Simulation summary

At the PBEsol level, Mn$_8$Co$_{10}$NiPd (I4/mmm) (under 7.5 GPa) shows a volume of 10.8 Å³/atom.

At the r2SCAN level, La$_2$Ag$_3$Pd (Pmm2) shows a formation energy of -0.43 eV/atom.

At the HSE06 level, Cd2MoWO8 (I-4) shows a mean electron effective mass of 0.85 m_e.

At the PBEsol level, V$_2$CSb (P6$_3$/mmc) (lattice fixed to that of Ti$_2$CSb) shows a density of states within about 0.2 eV of the Fermi level of 0.973 states/eV per atom, an elastic constant C11 of 184.1 GPa, an elastic constant C12 of 89.09 GPa, an elastic constant C13 of 26.21 GPa, an elastic constant C33 of 121.5 GPa and an elastic constant C44 of -18.67 GPa.

According to r2SCAN, AlGaSe$_3$ (Pmm2) has a formation energy of -0.85 eV/atom.

According to r2SCAN+rVV10, TiCuPtAl (F$\bar{4}$3m) has a volume of 14.2 Å³/atom.

At the HSE06 level, zinc silicate-II (under 7.5 GPa) shows a computed smallest direct gap of 4.951 eV. Experiment gives Zn2SiO4 (willemite, R-3) at ambient pressure a band gap of 5.4 eV.

At the PBEsol level, CrRh$_5$ (P4/mmm) (uniaxial [100] strain of -1.2%) shows a volume of 13.1 Å³/atom.

According to vdW-DF3-opt2, Pb$_2$BO$_3$Br (P321) has a mean electron effective mass of 0.92 m_e.

At the r2SCAN level, Pd$_3$Ni$_4$ (Imm2) (magnetic ordering: ferromagnetic) (remark: doubtful: it includes the strain energy of another functional's geometry) shows a formation energy of 0.04 eV/atom.

According to HISS, NbVO$_4$ (Pmn2$_1$) has a volume of 12.3 Å³/atom.

At the r2SCAN level, lanthanum antimonide (P4/mmm) (remark: without LO-TO splitting) shows a highest zone-center phonon frequency of 79 cm-1.

At the PBEsol level, spinel CuRh$_2$Se$_4$ shows a volume of 19.1 Å³/atom.

According to PBEsol, wurtzite-stannite copper cadmium germanium sulfide has a computed smallest direct gap of 0.465 eV. In experiments on Cu2CdGeS4 (Pmn21), the band gap is 2.05 eV (orthorhombic wurtzite-like, quoted from earlier experiment).

At the r2SCAN level, 2H-LiTaSe2 (P63/mmc) (remark: without LO-TO splitting) shows a highest zone-center phonon frequency of 407 cm-1.

At the PET-OMat-S (machine-learned potential) level, MgZrPdAg (F$\bar{4}$3m) (lattice fixed to that of MgZrPdZn) shows a shear modulus (Hill average) of 28.90 GPa, a Young's modulus (Hill average) of 80.53 GPa, an elastic constant C11 of 148.0 GPa, an elastic constant C12 of 114.4 GPa, an elastic constant C44 of 41.55 GPa and a Poisson's ratio (Hill average) of 0.393.